Within optB88-vdW, cubic FeNi3S4 (space group P-43m) is found to have an atomic volume of 16.7 A^3/atom.

monoclinic CaCu2SSe3Sn (space group Cm) was studied in PET-OMat-S (machine-learned potential), where its bulk modulus B0 equals 49 GPa.

Within r²SCAN, orthorhombic CaCl2 (space group Pnnm) is found to have an atomic volume of 28.1 A^3/atom. When CaCl2 (Pnnm) is measured, the volume is 28.09 Å³/atom (diffraction).

tetragonal As2CsMg4P (space group P4/mmm) ((100) plane strained biaxially by +1%) was studied in MACE-MPA-0 (machine-learned potential), where its lowest optical phonon frequency at Γ (imaginary shown as negative) equals 24.17 cm⁻¹.

Within PBEsol+DMFT, orthorhombic In2Ru (space group Fddd) (pressure: 3 GPa) is found to have a calculated energy band gap of 0.00 eV.

Within rVV10, monoclinic GaSbSeTe2 (space group C2/m) (at the lattice parameters of ScSbSeTe2) (remark: without LO-TO splitting) is found to have a top zone-centre optical mode of 172 cm⁻¹.

Within GGA-PBEsol, hexagonal CaPPt (space group P-6m2) is found to have a DOS near EF (about ±0.2 eV) of 0.416 states/eV per atom, a Fermi velocity averaged over the Fermi surface of 6.584 10⁵ m/s, a free-carrier plasma energy averaged over all directions of 5.402 eV, an intraband plasma frequency ωp (E ∥ ab) of 6.369 eV, an ωp ∥ c of 2.532 eV and an orientation-averaged ρλ product of 13.14 10⁻¹⁶ Ω m².

Within HSE, LuAg2GaS4 (space group I-4) is found to have an atomic volume of 24.0 A^3/atom.

Within optB88-vdW, orthorhombic CdO6PtSn2 (space group Cmmm) (pressure: 1.5 GPa) is found to have a calculated energy band gap of 0.00 eV.

Within r2SCAN+D3(BJ), monoclinic ordered Al2Se1.5S1.5 (space group Cm) (uniaxial strain ε = -1% along [001]) is found to have an a-axis lattice constant of 19.25 Å, a unit-cell parameter b of 3.668 Å, a lattice parameter c of 6.242 Å, a ρ_calc of 3.482 g/cm3, an avg. NN distance rNN of 2.315 Å and a minimum distance from S to its nearest neighbors of 2.201 Å.

hexagonal BFe6GeSi (space group P-6) was studied in HISS, where its net magnetic moment μ equals 1.68 μB per atom.

HgZn8 (space group I4/mmm) was studied in HSE, where its DOS near EF (about ±0.2 eV) equals 0.292 states/eV per atom.

MgRu2Al3 (space group P4/mmm) was studied in MACE-MPA-0 (machine-learned potential), where its GH equals 74.14 GPa, its Young's modulus E in the Hill approximation equals 186.9 GPa, its single-crystal elastic constant C11 equals 259.4 GPa, its single-crystal elastic constant C12 equals 87.19 GPa, its single-crystal elastic constant C13 equals 91.58 GPa and its single-crystal elastic constant C33 equals 149.6 GPa.

cubic GaGd3O (space group Pm-3m) (uniaxial strain ε = -1.2% along [001]) was studied in HSE12s (remark: not the ground state), where its DOS near EF (about ±0.2 eV) equals 0.472 states/eV per atom, its spin polarisation near the Fermi level equals 41.35 %, its maximum atom-resolved spin moment equals 7.187 μ_B, its strain energy Es equals 1.089 meV per atom and its tension-positive uniaxial stress equals -1.254 GPa.

Within r²SCAN, monoclinic ordered HgS0.5Se0.25Te0.25 (space group Cm) is found to have a GH of 12.09 GPa, a Young's modulus E in the Hill approximation of 33.33 GPa, a VRH Poisson's ratio of 0.379, a polycrystalline longitudinal elastic wave velocity vl of 2.841 km s⁻¹, a shear sound speed (polycrystalline) of 1.256 km s⁻¹ and a θD from elastic constants of 137.3 K.

monoclinic Ag4KNb2S8Tl (space group Pm) was studied in r²SCAN (remark: doubtful: it relaxed to a cell whose proportions differ from the given one's by over 8%), where its formation energy equals -0.76 eV/atom.

SrTiF5 (space group C2/c) (at 4.5 GPa) was studied in r²SCAN, where its net magnetic moment μ equals 0.14 μB per atom.

orthorhombic CuS3SnY (space group Ama2) was studied in WC (remark: doubtful: it includes the strain energy of another functional's geometry), where its formation energy equals -1.12 eV/atom.

Within r2SCAN+rVV10, monoclinic Cd3PbTe4 (space group Cm) is found to have an atomic volume of 34.8 A^3/atom.

Within r²SCAN, tetragonal AgHf2Pd (space group P4/mmm) (remark: doubtful) is found to have a DOS near EF (about ±0.2 eV) of 0.974 states/eV per atom and a Fermi velocity averaged over the Fermi surface of 3.728 10⁵ m/s.

Within GGA-PBEsol, rhombohedral ordered Sc0.4Ga0.2Al0.4N (space group R3m) is found to have an electron effective mass m* of 0.42 m_0.

In3B2As5 (space group Imm2) was studied in HSE, where its calculated energy band gap equals 0.57 eV.

NaNCO (space group R-3) was studied in r²SCAN (remark: without LO-TO splitting), where its top zone-centre optical mode equals 2178 cm⁻¹.

Within GGA-PBEsol, monoclinic N3NbTaV (space group Cm) is found to have a DOS near EF (about ±0.2 eV) of 0.134 states/eV per atom, a GH of 237.6 GPa, a Young's modulus E in the Hill approximation of 580.1 GPa, a VRH Poisson's ratio of 0.221, a polycrystalline longitudinal elastic wave velocity vl of 8.065 km s⁻¹ and a shear sound speed (polycrystalline) of 4.826 km s⁻¹.